Calculated properties

Mg4HfSiO8 (P3m1) / rMS-RPBEl / computed bandgap 4.6 eV
B2 RhAl (Pm-3m), under biaxial strain of -1.5% in the (001) plane / HSE06 / computed bandgap 0.0 eV
CoPtAl2 (P21), -1.5% uniaxial strain along [100] / PBEsol+DMFT / computed bandgap 0.0 eV
PdPt2AsTe (P21/m) / HSE06 / computed bandgap 0.0 eV
Eu2ZnH6 (P-3m1) / r²SCAN / computed bandgap 0.0 eV
ScHfTaO6 (P-31c), -1.5% biaxial strain in the (0001) plane / HSE06 / computed bandgap 5.3 eV
AgTeS2 (Pmn21), +2% biaxial strain in the (010) plane, other dimensions held / LDA / computed bandgap 0.0 eV
ordered In0.6Ga0.4P0.8As0.2 (I-4m2) / HSE06 / computed bandgap 1.4 eV
ordered Zn0.5Cd0.5O2 (P21/c) / GGA-PBEsol / computed bandgap 1.7 eV
Co4Ni4N (I4/mmm) / HSE06 / computed bandgap 0.0 eV
Ca8Pd5AuZn2 (Fmm2), Fmm2 ordering, 50% unlike pairs / r2SCAN+SOC / computed bandgap 0.0 eV
BaCrO4 (I41/a) / DD-RSH-CAM / computed bandgap 5.6 eV [measured: BaCrO4 (Pnma): band gap 2.6 eV]
PuTl3 (Pm-3m) / HSE06 / computed bandgap 0.0 eV
Pb2HfNbO6 (P4/mmm) / HSE12s+SOC / computed bandgap 0.0 eV
La2WO6 (Pmn21), under biaxial strain of -1.5% in the (001) plane / optB88-vdW / computed bandgap 2.9 eV
Fe4CoAl2 (R-3m) / PBEsol+DMFT / computed bandgap 0.0 eV
Na2PtC6N6 (P-31m), under biaxial strain of +0.5% in the (0001) plane / HSE06 / computed bandgap 7.3 eV
ordered Sr0.5Ca0.5Te2 (P4/nbm) / HSE06 / computed bandgap 0.8 eV
α-PbO / ωB97X / computed bandgap 5.8 eV [measured: band gap 1.8 eV (tetragonal alpha-PbO (litharge), single crystal, reflectivity)]
ordered Zr0.5Ti0.5NiSi (P-4m2), lattice fixed to that of ZrTiPt2Si2 / HSE06 / computed bandgap 0.7 eV
Mo7RhNi2 (P3m1) / optB88-vdW / computed bandgap 0.0 eV
Ni3InSnS2 (R-3m), under biaxial strain of -0.75% in the (0001) plane / HISS / computed bandgap 0.0 eV
K2Se5 (C2/m), at 2 GPa / r²SCAN / computed bandgap 0.8 eV
RuIr2Ge (Fm-3m) / PBEsol+SOC / computed bandgap 0.0 eV